{"compound": "TiO2", "space_group": "Pnma, No. 62", "lab value": "TiO2 (phase not stated): formation enthalpy = -944.7 kJ/mol (298 K)", "method": "SevenNet-l3i5 (machine-learned potential)", "formation energy [eV/atom]": -3.04}
{"compound": "M'-YTaO4", "space_group": "P2/c", "system": "at 10 GPa", "method": "MS2", "hole mass (harmonic mean over directions) [m_e]": 1.845}
{"compound": "MgZnBi4O12", "space_group": "Pm", "system": "+0.8% biaxial strain in the (001) plane", "method": "GGA-PBEsol", "longest distance from Bi to its first shell of neighbours [Å]": 2.185, "strain normal to the (001) plane [%]": -0.543}
{"compound": "NaMnP", "space_group": "P4/nmm, No. 129", "system": "-1% biaxial strain in the (100) plane", "lab value": "unstrained NaMnP (Cu2Sb type, P4/nmm): density = 3.13 g/cm³ (measured density)", "method": "GGA-PBEsol", "lattice constant c [Å]": 6.955, "density [g/cm³]": 3.786, "mean distance to the nearest neighbour [Å]": 2.465, "shortest distance from Na to its first shell of neighbours [Å]": 2.872, "longest distance from Na to its first shell of neighbours [Å]": 3.294, "strain normal to the (100) plane [%]": 0.945}
{"compound": "Lu4Ni13B4", "space_group": "Cmmm, No. 65", "method": "GGA-PBE", "formation energy [eV/atom]": -0.40}
{"compound": "InBAlAs3", "space_group": "Imm2, No. 44", "method": "PET-OMAD-S (machine-learned potential)", "volume [Å³/atom]": 21.1}
{"compound": "Nb3Sb", "space_group": "Pm-3n, No. 223", "lab value": "volume = 18.19 Å³/atom (diffraction)", "method": "PET-MAD-S 1.6 (machine-learned potential)", "volume [Å³/atom]": 18.5}
{"compound": "CaSe2", "space_group": "I4/mmm", "system": "+2% uniaxial strain along [001]", "method": "PBE+D3(BJ)", "energy relative to the unstrained cell [meV/atom]": 1.173, "uniaxial stress, positive in tension [GPa]": 0.759}
{"compound": "NiAgAl2", "space_group": "R-3m, No. 166", "method": "MACE-MPA-0 (machine-learned potential)", "lowest optical phonon at the zone centre (negative if imaginary) [cm⁻¹]": 59.59}
{"compound": "Ag3Pd3AuSb", "space_group": "Pmmm, No. 47", "method": "PET-OMAD-S (machine-learned potential)", "remark": "without LO-TO splitting", "highest zone-center phonon frequency [cm-1]": 185}
{"compound": "LiCrO2", "space_group": "C2/m", "lab value": "LiCrO2 (R-3m): ordered moment = 2.68 μB (for Cr, give or take 0.13)", "method": "GGA-PBEsol", "largest spin moment on one atom [μB]": 2.232}
{"compound": "NaCuSc2Te4", "space_group": "P4/mmm, No. 123", "method": "r²SCAN", "lowest optical phonon at the zone centre (negative if imaginary) [cm⁻¹]": -63.06}